Computed values

- HfV$_{2}$Ga$_{4}$ [I4/mmm, No. 139]: DFT (LDA) volume 14.6 Å³ per atom
- Mg2SSe [P-4m2], -2.4% uniaxial strain along [001]: DFT (LDA) volume 23.5 Å³ per atom
- Li$_{2}$H$_{4}$O$_{2}$BrI [Pmm2, No. 25], uniaxial strain ε = -0.5% along [001]: DFT-r2SCAN volume 14.2 Å³ per atom
- SrMg$_{2}$Si$_{2}$O$_{7}$ [Imm2, No. 44]: DFT-r2SCAN volume 10.9 Å³ per atom
- Hf$_{2}$ZrAl$_{3}$ [Cmmm, No. 65]: DFT-HSE06 volume 18.9 Å³ per atom
- La$_{2}$Pd$_{2}$Si [Immm, No. 71]: r²SCAN+SOC volume 22.3 Å³ per atom
- φ-AgIn$_{2}$: DFT-PBEsol volume 21.8 Å³ per atom; vs experimental value: volume 22.17 Å³/atom (diffraction)
- Cu$_{2}$ZnPbSe$_{4}$ [I$\bar{4}$, No. 82]: PET-OMat-S (machine-learned potential) volume 24.6 Å³ per atom
- Cs2Cd2SSe2 [C2/m]: mBEEF volume 35.0 Å³ per atom
- Rb$_{5}$KO$_{2}$Te [P4/mmm, No. 123]: SevenNet-l3i5 (machine-learned potential) volume 39.4 Å³ per atom
- V2TiSiC4 [P3m1], +2.25% uniaxial strain along [0001]: WC volume 11.5 Å³ per atom
- ordered Sn$_{0.5}$Si$_{0.5}$O$_{2}$ [Cmmm, No. 65]: DFT (LDA) volume 9.9 Å³ per atom
- RbAg$_{2}$H$_{2}$F [I4/mmm, No. 139]: TM volume 15.8 Å³ per atom
- Hf$_{3}$BN$_{2}$ [Immm, No. 71], ε$_{biax}$ = -2.25% in the (001) plane: DFT-PBEsol volume 11.7 Å³ per atom
- WMo$_{2}$Cr [F$\bar{4}$3m, No. 216], ε$_{biax}$ = -1.5% in the (001) plane: DFT-PBEsol volume 14.2 Å³ per atom
- KSrCO$_{3}$F [P$\bar{6}$m2, No. 187], ε$_{biax}$ = -1% in the (0001) plane: AM05 volume 16.0 Å³ per atom; vs experimental value: unstrained KSrCO3F (P-6m2): volume 16.07 Å³/atom (293 K, diffraction)
- Cd$_{5}$HgS$_{4}$Te$_{2}$ [P1, No. 1]: r²SCAN+SOC volume 28.4 Å³ per atom
- LaRu$_{2}$SiAs [I4mm, No. 107]: optB88-vdW volume 18.6 Å³ per atom
- MgGa$_{2}$SiSb$_{4}$ [I$\bar{4}$2m, No. 121]: DFT-r2SCAN volume 29.6 Å³ per atom
- spinel Mg$_{2}$GeO$_{4}$, uniaxial strain ε = +3% along [001]: DFT-PBEsol volume 10.2 Å³ per atom; vs experimental value: unstrained Mg2GeO4 (Fd-3m): volume 10.01 Å³/atom (diffraction)
- SrMgAu2In2 [P-3m1]: DFT-r2SCAN volume 24.3 Å³ per atom
- Zr$_{4}$Zn$_{3}$AgIn$_{4}$ [Imm2, No. 44]: DFT-r2SCAN volume 19.8 Å³ per atom
- ZrW$_{2}$AlC$_{2}$ [P6$_{3}$/mmc, No. 194]: PET-OMAD-S (machine-learned potential) volume 12.8 Å³ per atom
- AgCuHgGeSe$_{4}$ [I$\bar{4}$, No. 82]: PET-OMAD-S (machine-learned potential) volume 24.2 Å³ per atom
- Al$_{5}$N$_{2}$PAs$_{2}$ [R3m, No. 160]: HSE03 volume 17.0 Å³ per atom
- ordered AlP$_{0.5}$As$_{0.25}$Sb$_{0.25}$ [Amm2, No. 38], ε$_{biax}$ = +0.75% in the (001) plane: DFT-r2SCAN volume 23.3 Å³ per atom
- Sr$_{2}$ZrO$_{4}$ [Pbam, No. 55]: r²SCAN+rVV10 volume 14.8 Å³ per atom
- ordered ZrS$_{1.25}$Se$_{0.75}$ [Pm, No. 6]: BEEF-vdW volume 26.0 Å³ per atom
- BeMgSi$_{2}$P$_{4}$ [I$\bar{4}$, No. 82]: PET-MAD-S 1.6 (machine-learned potential) volume 18.9 Å³ per atom
- TiTaSi [P4/nmm, No. 129]: HISS volume 16.3 Å³ per atom
- W$_{5}$Pt [Cmmm, No. 65]: DFT-r2SCAN volume 15.8 Å³ per atom
- ordered Mg$_{0.25}$Cd$_{0.25}$Zn$_{0.5}$Se [Pmm2, No. 25]: DFT (LDA) volume 24.2 Å³ per atom